First-principles data

1. IrPtO4 (space group P-3m1), +1.6% biaxial strain in the (0001) plane: r2SCAN+rVV10 density of states within about 0.2 eV of the Fermi energy 0.462 states/eV per atom, energy relative to the unstrained structure 8.628 meV/atom, average in-plane stress (tensile positive) 7.545 GPa
2. Hf3VC2N2 (space group R3m): PET-OMAD-S (machine-learned potential) (remark: without LO-TO splitting) highest optical phonon frequency at Γ 663 cm⁻¹
3. hexagonal WS2 (tungsten disulfide) (space group P63/mmc, no. 194), +1% uniaxial strain along [11-20]: PBE+D3(BJ) lattice constant c 12.12 Å, theoretical density 7.821 g/cm³, mean nearest-neighbour (NN) spacing 2.405 Å, shortest S–neighbor distance in the first coordination shell 2.405 Å, longest S bond length in the first coordination shell 2.413 Å, ⟨ε⊥⟩ -0.169 % [experiment: unstrained WS2 (2H, P63/mmc): density 7.732 g/cm³ (calculated from X-ray cell); unstrained WS2 (tungstenite, P63/mmc): a = 3.154, c = 12.362 Å]
4. rhombohedral ScGaAl2Se6 (space group R3, no. 146): DFT-HSE06 calculated energy band gap 1.6 eV
5. tetragonal NbV4Si3 (space group I4/mcm, no. 140): rVV10 (remark: doubtful: it includes the strain energy of another functional's geometry) formation enthalpy -0.4 eV/atom
6. Zn2InAl3O8 (space group R-3m), at 4 GPa: r2SCAN+D3(BJ) directionally averaged hole effective mass (harmonic mean) 1.759 m0
7. hexagonal NbSeS (space group P-6m2, no. 187): GFN1-xTB (tight binding) mean atomic volume 17 Å3/atom
8. Pt (space group Fm-3m): DFT-r2SCAN density of states within about 0.2 eV of the Fermi energy 1.749 states/eV per atom, mean Fermi speed 4.361 10⁵ m/s, Hill-averaged shear modulus GH 51.76 GPa, E_VRH 146.0 GPa, c11 331.6 GPa, c12 243.6 GPa [experiment: shear modulus 62 GPa, Young's modulus 170 GPa (fcc, 293 K), C11 358 GPa (extrapolated to 0 K), C12 251 GPa (cubic, single crystal, 298 K)]
9. WTiO4 (space group Cmmm): PET-OMAD-S (machine-learned potential) mean atomic volume 11 Å3/atom
10. Ta2NbN3 (space group P-6), -1% biaxial strain in the (10-10) plane: PET-OMAD-S (machine-learned potential) mean atomic volume 11 Å3/atom
11. Rb4SeS4 (space group P-43m), +3% shear strain between [110] and [001]: HSE06@PBE calculated energy band gap 1.9 eV
12. hexagonal WC (space group P-6m2), -4.5% biaxial strain in the (0001) plane, other dimensions held: DFT-r2SCAN density of states within about 0.2 eV of the Fermi energy 0.137 states/eV per atom
13. rhombohedral AlCl3 (aluminum chloride) (space group R-3c, no. 167): DFT-PBE frequency of the lowest Γ-point optical mode (negative values denote imaginary frequencies) 113.7 cm⁻¹, direction-averaged optical dielectric constant 3.688
14. CrWN2 (space group P-3m1), +2% uniaxial strain along [0001], other dimensions held: revTPSS (remark: doubtful) calculated energy band gap 0.0 eV
15. orthorhombic In2VPO8 (space group Amm2, no. 38): HSEsol calculated lowest direct bandgap 4.678 eV
16. rhombohedral ScAlO3 (scandium aluminate) (space group R32, no. 155), at 8 GPa: revPBE (remark: doubtful) directionally averaged hole effective mass (harmonic mean) 1.237 m0
17. orthorhombic Cd2MnOF4 (space group Cmcm, no. 63): PBE+U formation enthalpy -2.3 eV/atom
18. rhombohedral CoAgSi2As2 (space group R3m, no. 160): DFT-PBE density of states within about 0.2 eV of the Fermi energy 0.446 states/eV per atom
19. SnGe3O8 (space group Immm): DFT-PBE directionally averaged hole effective mass (harmonic mean) 1.358 m0
20. GeBiSbTe4, sheet, -2% uniaxial strain in its plane, at right angles to a shortest lattice vector: DFT-PBE calculated lowest direct bandgap 0.599 eV
21. B20 cobalt monosilicide (space group P213, no. 198), +1% biaxial strain in the (001) plane: PET-OMAD-S (machine-learned potential) mean atomic volume 11 Å3/atom
22. tetragonal ordered Hf0.75Zr0.25O2 (space group I-42m, no. 121), +2% uniaxial strain along [001]: HSE06@PBE calculated energy band gap 6.5 eV
23. rock-salt germanium selenide (space group Fm-3m, no. 225), at 2 GPa: DFT-r2SCAN calculated energy band gap 0.0 eV [experiment: GeSe (Pnma) at ambient pressure: band gap 1.08 eV (indirect)]
24. rhombohedral ordered Sc0.75In0.25N (space group R-3m, no. 166), -4.5% uniaxial strain along [0001]: DFT-PBE calculated energy band gap 0.6 eV
25. cubic NaAlCrO4 (space group P213, no. 198): DFT-r2SCAN maximum local spin moment 1.840 Bohr magnetons
26. zinc-blende CdS (space group F-43m): DFT-PBEsol calculated energy band gap 1.0 eV [experiment: band gap 2.4 eV (sphalerite)]
27. MnCoNi2 (space group Pmmm): MEAM (force field) mean atomic volume 11 Å3/atom
28. CoFe (space group Pm-3m): DFT-PBE density of states within about 0.2 eV of the Fermi energy 0.813 states/eV per atom, spin polarization near the Fermi level -68.33 %, maximum local spin moment 2.638 Bohr magnetons [experiment: ordered moment 3 μB (B2, for Fe, ordered alloy, approximate value, polarised neutron diffraction)]
29. cubic ordered Si0.5Sn0.5 (space group Fm-3m, no. 225): DFT-r2SCAN density of states within about 0.2 eV of the Fermi energy 0.512 states/eV per atom, mean Fermi speed 12.93 10⁵ m/s, Hill-averaged shear modulus GH 28.08 GPa, E_VRH 74.64 GPa, total energy with respect to the P3m1 structure 284.0 meV/atom, polycrystalline Poisson's ratio ν (Hill average) 0.329
30. tetragonal Cs2PbSnI6 (space group P4/m, no. 83): SevenNet-l3i5 (machine-learned potential) frequency of the lowest Γ-point optical mode (negative values denote imaginary frequencies) -52.35 cm⁻¹
31. CdMnCl4, two-dimensional structure, +2% uniaxial strain in its plane, at right angles to a shortest lattice vector, other dimensions held: PBE+U (remark: doubtful) directionally averaged hole effective mass (harmonic mean) 1.134 m0
32. orthorhombic ordered In0.75Ga0.25As0.25Sb0.75 (space group Pmm2, no. 25): WC calculated energy band gap 0.0 eV